First-principles data

Within DFT-PBEsol, Ta2ZrV2N5 [P3m1] is found to have a bulk elastic modulus of 321 GPa.
Within r²SCAN+SOC, Mo4PdSi5 [P4/mmm] is found to have an atomic volume of 13.9 Å³/atom.
LiMgCuSn [F-43m] was studied in DFT-PBEsol, where its D(E) averaged from about 0.2 eV below to about 0.2 eV above E_F equals 0.176 states/eV per atom, its mean carrier speed at the Fermi energy equals 8.230 10⁵ m/s, its G_VRH equals 32.55 GPa, its E_VRH equals 83.49 GPa, its C11 equals 83.75 GPa and its C12 equals 54.05 GPa.
As measured, unstrained CsK2ScP2O8 (P-3m1) has a volume of 14.72 Å³/atom (293 K, diffraction). Within PET-OMAD-S (machine-learned potential), CsK2ScP2O8 [P-3m1] (+2.4% uniaxial strain along [11-20]) is found to have an atomic volume of 14.8 Å³/atom.
Within DFT-r2SCAN, ScAl3N4 [Pm] (+3% biaxial strain in the (100) plane, other dimensions held) is found to have a calculated minimum vertical band gap of 3.764 eV.
Within DFT-PBEsol, Li3Rh6SiGe2 [Immm] is found to have a calculated energy gap of 0.00 eV.
Ga3As2Sb [P3m1] was studied in DFT-PBEsol, where its formation energy from the elements equals -0.22 eV/atom.
Y2ScRh3Ni3In3 [Imm2] was studied in SG4, where its calculated energy gap equals 0.00 eV.
Ge5C3 [R3m] was studied in DFT-HSE06, where its bulk elastic modulus equals 72 GPa.
HfPd [Cmcm] was studied in WC, where its D(E) averaged from about 0.2 eV below to about 0.2 eV above E_F equals 0.688 states/eV per atom and its mean carrier speed at the Fermi energy equals 3.106 10⁵ m/s.
In5As2Sb3 [R3m] (+1.5% biaxial strain in the (11-20) plane, other dimensions held) was studied in r²SCAN+D4, where its strain energy equals 5.018 meV/atom and its avg. in-plane stress (+ = tension) equals 1.631 GPa.
Within HISS, Sc4AsP2Te [Cmmm] (remark: without LO-TO splitting) is found to have a highest optical phonon frequency at Γ of 314 cm-1.
Zn6STe5 [C222] was studied in Stillinger-Weber (force field) (remark: without LO-TO splitting), where its highest optical phonon frequency at Γ equals 407 cm-1.
Within vdW-DF3-opt2, TaNb3Se8 [R3m] is found to have a D(E) averaged from about 0.4 eV below to about 0.4 eV above E_F of 0.706 states/eV per atom.
Within DFT-PBEsol, Pd4TeSe7 [P3m1] is found to have a D(E) averaged from about 0.4 eV below to about 0.4 eV above E_F of 0.412 states/eV per atom, a highest Γ-point phonon frequency of the simulation cell of 224.7 cm-1 and an energy of mixing ΔE_mix (reference states: PdTe2 and PdSe2, both in space group P-3m1) of 3.601 meV/atom.
B2In2PAs3 [Cm] was studied in DFT-r2SCAN, where its mean bond length at the In site for 4-fold coordination equals 2.522 Å.